DFT results

cubic elpasolite Cs2KMnF6
functional: r2SCAN+U
bulk modulus B: 39 GPa

CoS2 (space group Pa-3, #205)
functional: B3LYP, Reuss's bound, as under hydrostatic pressure
bulk modulus B: 44 GPa
experimental value: bulk modulus = 118.3 GPa (cattierite, single crystal, isothermal, linear P-V fit to 3.6 GPa, static compression)

Ta2AlC MAX phase (space group P63/mmc)
functional: r2SCAN0
bulk modulus B: 219 GPa
experimental value: bulk modulus = 251 GPa (MAX phase)

CdI2-type CoBr2
functional: r2SCAN0
bulk modulus B: 16 GPa
experimental value: bulk modulus = 24.9 GPa

CdSiP2 (space group I-42d)
functional: r2SCAN+rVV10
bulk modulus B: 86 GPa
experimental value: bulk modulus = 97 GPa (chalcopyrite)

inverse spinel MgFe2O4 (space group Imma, #74)
functional: LDA
bulk modulus B: 175 GPa
experimental value: MgFe2O4 (inverse spinel, Fd-3m): bulk modulus = 182 GPa (powder)

rock-salt AgCl
functional: HSE06
bulk modulus B: 42 GPa
experimental value: bulk modulus = 44 GPa

K2NiF4-type Sr2RuO4
functional: r2SCAN+rVV10
bulk modulus B: 149 GPa

LiN3 (space group C2/m, #12)
functional: rev-vdW-DF2, Reuss's bound, as under hydrostatic pressure
bulk modulus B: 33 GPa
experimental value: bulk modulus = 19.1 GPa (equation of state)

cubic perovskite EuTiO3
functional: BEEF-vdW
bulk modulus B: 171 GPa
experimental value: bulk modulus = 180.9 GPa (cubic perovskite, powder, 300 K, high-pressure x-ray diffraction)

matlockite-type BaClF (space group P4/nmm)
functional: r2SCAN+rVV10
bulk modulus B: 50 GPa
experimental value: bulk modulus = 45 GPa (powder, high-pressure X-ray diffraction)

LaNiO2 (space group P4/mmm)
functional: r2SCAN
bulk modulus B: 160 GPa

PrRu4P12 (space group Im-3, #204)
functional: r2SCANh
bulk modulus B: 182 GPa
experimental value: bulk modulus = 207 GPa (filled skutterudite)

Li2GeO3 (space group Cmc21, #36)
functional: B3LYP
bulk modulus B: 70 GPa

NbIr (space group P4/mmm)
functional: LDA
bulk modulus B: 297 GPa
experimental value: bulk modulus = 301 GPa (CuAu type)

cubic GaP
functional: RPBE
bulk modulus B: 71 GPa
experimental value: bulk modulus = 89 GPa (cubic)

CaF2 (space group Fm-3m, #225)
functional: B3LYP
bulk modulus B: 82 GPa
experimental value: bulk modulus = 88 GPa (cubic, polycrystal, 293 K)

GaSb-I
functional: SCAN
bulk modulus B: 55 GPa
experimental value: bulk modulus = 57 GPa (zincblende)

CaB3O3(OH)5·4H2O (space group P21/c, #14)
functional: vdW-DF2
bulk modulus B: 28 GPa

TmZn (space group Pm-3m)
functional: revPBE+D3
bulk modulus B: 71 GPa
experimental value: bulk modulus = 70.7 GPa (300 K)

γ-Ni31Si12
functional: r2SCANh
bulk modulus B: 229 GPa

MgIn2S4 (space group Imma, #74), on the r2SCAN structure
functional: RPA
bulk modulus B: 80 GPa

Ca4GdO(BO3)3 (space group Cm, #8)
functional: AM05
bulk modulus B: 100 GPa

rock-salt LaS (space group Fm-3m)
functional: PET-OMat, Reuss's bound at 300 K, on a structure that the potential relaxed and DFT didn't
bulk modulus B: 76 GPa
experimental value: bulk modulus = 83 GPa (fcc)

fluorite-type SrF2
functional: revTPSS
bulk modulus B: 67 GPa
experimental value: bulk modulus = 70.6 GPa (260 K, from single-crystal elastic constants)

hcp Mg (space group P63/mmc, #194)
functional: r2SCAN0
bulk modulus B: 40 GPa
experimental value: bulk modulus = 36.9 GPa (extrapolated to 0 K)

KI (space group Fm-3m, #225)
functional: rVV10
bulk modulus B: 14 GPa
experimental value: bulk modulus = 11.6 GPa (275 K, isothermal)

antiferroelectric orthorhombic PbHfO3
functional: r2SCAN, Reuss's bound at 300 K
bulk modulus B: 128 GPa
experimental value: bulk modulus = 142 GPa (orthorhombic perovskite)

marcasite-type FeSe2
functional: HSEsol
bulk modulus B: 127 GPa
experimental value: bulk modulus = 114.1 GPa (marcasite, single crystal, 298 K, third-order Birch-Murnaghan fit, K0' fixed at 4.6, single-crystal X-ray diffraction)

211 MAX phase Nb2AlC
functional: PBE0
bulk modulus B: 181 GPa
experimental value: bulk modulus = 208 GPa (powder, synchrotron X-ray diffraction in diamond-anvil cell)

CaZn2 (space group Imma, #74)
functional: HSE06
bulk modulus B: 43 GPa

orthorhombic CaZrO3
functional: HSE06
bulk modulus B: 164 GPa
experimental value: bulk modulus = 154 GPa (high-pressure diffraction)